Computed values

chalcopyrite AgFeSe₂ (space group #122); r2SCAN; calculated minimum vertical gap between the valence and conduction bands 0.96 eV
NaIn(TeO3)2 (space group Pbca), on the r2SCAN structure; G₀W₀@HSE06; calculated minimum vertical gap between the valence and conduction bands 5.49 eV
K₂AgVS₄ (space group #70); PBE0; calculated minimum vertical gap between the valence and conduction bands 3.21 eV
layered caesium antimony iodide; HSEsol; calculated minimum vertical gap between the valence and conduction bands 1.84 eV
YAG (yttrium aluminum garnet) (space group #230); vdW-DF-cx; calculated minimum vertical gap between the valence and conduction bands 4.57 eV; vs expt.: optical gap 6.2 eV (garnet, approximate, ultraviolet absorption)
rock-salt barium monoselenide; rev-vdW-DF2; calculated minimum vertical gap between the valence and conduction bands 2.11 eV; vs expt.: smallest direct gap 3.66 eV (NaCl structure, 2 K, at X)
orthorhombic LuFeO₃ (space group #62); PBE; calculated minimum vertical gap between the valence and conduction bands 0.59 eV; vs expt.: optical gap 2.06 eV (orthorhombic perovskite, powder, UV-visible absorbance)
magnesium aluminum oxide spinel; B3LYP; calculated minimum vertical gap between the valence and conduction bands 7.55 eV
stibnite antimony(III) sulfide, using the r2SCAN-rVV10 relaxed structure; QSGW; calculated minimum vertical gap between the valence and conduction bands 2.23 eV; vs expt.: smallest direct gap 1.72 eV (single crystal, optical absorption)
hauerite (MnS2) (space group Pa-3); HSE06; calculated minimum vertical gap between the valence and conduction bands 2.52 eV
CsHoZnTe₃ (space group #63), using the r2SCAN-rVV10 relaxed structure; G₀W₀@r2SCAN (remark: 4f levels left out); calculated minimum vertical gap between the valence and conduction bands 2.72 eV; vs expt.: band gap 2.12 eV (approximate value)
Bi2Mo3O12 (space group P21/c); HSEsol; calculated minimum vertical gap between the valence and conduction bands 3.74 eV; vs expt.: band gap 2.88 eV
Cs₅P₅Se₁₂ (space group #81); B3LYP; calculated minimum vertical gap between the valence and conduction bands 2.84 eV; vs expt.: optical gap 2.17 eV (approximate, absorption edge)
orthorhombic zinc monoantimonide (space group #61); r2SCAN-L; calculated minimum vertical gap between the valence and conduction bands 0.63 eV
corundum-type Mg₄Ta₂O₉ (space group #165); BEEF-vdW; calculated minimum vertical gap between the valence and conduction bands 4.33 eV
BaHgSe₂ (space group #26), using the r2SCAN-rVV10 relaxed structure; G₀W₀@r2SCAN; calculated minimum vertical gap between the valence and conduction bands 1.98 eV; vs expt.: band gap 1.56 eV (optical diffuse reflectance spectroscopy)
lawrencite (iron(II) chloride); HSE06+D3 (remark: D3 may have made this false); calculated minimum vertical gap between the valence and conduction bands 3.49 eV
KY(TeO₃)₂ (space group #62), at the r2SCAN geometry; r2SCANh; calculated minimum vertical gap between the valence and conduction bands 4.14 eV
antifluorite dipotassium selenide, using the r2SCAN-rVV10 relaxed structure; G₀W₀@HSE06; calculated minimum vertical gap between the valence and conduction bands 4.44 eV
erbium aluminum garnet (ErAG); HSE06 (remark: 4f levels left out); calculated minimum vertical gap between the valence and conduction bands 6.46 eV
rubidium cobalt trifluoride (space group #221); B3LYP; calculated minimum vertical gap between the valence and conduction bands 4.87 eV
Cs₂PdSe₈ (space group #142), using the r2SCAN-rVV10 relaxed structure; PBE0; calculated minimum vertical gap between the valence and conduction bands 2.74 eV
Pr₂Te₄O₁₁ (space group #15), at the r2SCAN geometry; r2SCANh (remark: 4f levels left out); calculated minimum vertical gap between the valence and conduction bands 4.76 eV
chalcopyrite CuAlSe2 (space group I-42d), on the r2SCAN structure; B3LYP; calculated minimum vertical gap between the valence and conduction bands 2.60 eV; vs expt.: band gap 2.67 eV (direct)